formula  space group  case  observed  functional  remark  result
Sc2Hf5ZrN8  I4/mmm  at 2 GPa  -  r²SCAN  -  relative volume variation -0.733 %
PdNbTaS6  No. 8  -  -  r²SCAN  -  density of states within about 0.2 eV of the Fermi energy 0.118 states/eV per atom
Sn2Si7C  No. 160  -  -  PET-OMat-S (machine-learned potential)  -  enthalpy of formation 0.23 eV per atom
NpS2  No. 129  -  -  GGA-PBEsol  without LO-TO splitting  top zone-centre optical mode 297 cm^-1
Ag4Cd2SnGeS8  Pm  at 4.5 GPa  -  BEEF-vdW  -  conduction-band effective mass 0.15 m₀
BiCl3  No. 59  -  -  HSE06+D3  -  computed minimum direct band gap 4.572 eV; median photon energy hν for optical transitions 6.877 eV
Sn3Ag2Au4  No. 12  -  -  LDA  -  density of states within about 0.2 eV of the Fermi energy 0.307 states/eV per atom
Fe3Te4  No. 12  -  -  PET-OMat-S (machine-learned potential)  not the ground state  enthalpy of formation -0.03 eV per atom
Hg2MgF6  No. 162  -  -  GGA-PBEsol  -  conduction-band effective mass 0.42 m₀
Co2YBaO5  No. 123  no spin  Co2YBaO5 (P4/mmm): a = 3.891, c = 7.499 Å (diffraction)  r²SCAN  -  cell parameter a 3.802 Å; c 7.362 Å; ρ_calc 6.617 g/cc; mean nearest-neighbour distance 2.062 Å
rock-salt NbC  Fm-3m  +3.38% shear strain between [110] and [001]  unstrained NbC (Fm-3m): band gap = 0 eV (a metal, no gap)  HISS  -  computed energy band gap 0.00 eV
GaBi3S3Te3  No. 6  +2.4% biaxial strain in the (001) plane, other dimensions held  -  rev-vdW-DF2  -  median photon energy hν for optical transitions 2.571 eV; E_strained − E_unstrained 7.950 meV atom⁻¹; mean in-plane normal stress in the tension-positive convention 1.764 GPa
PbCu7  No. 139  -  -  optB86b-vdW  -  density of states within about 0.2 eV of the Fermi energy 0.307 states/eV per atom
LaSc3Co4Ge2Si2  I4mm  -3% biaxial strain in the (001) plane  -  HSE  -  computed minimum direct band gap 0.356 eV
In2CuAu  No. 156  -  -  WC  -  computed energy band gap 0.00 eV
ScC3O6H3  No. 160  -  -  r²SCAN  -  enthalpy of formation -1.46 eV per atom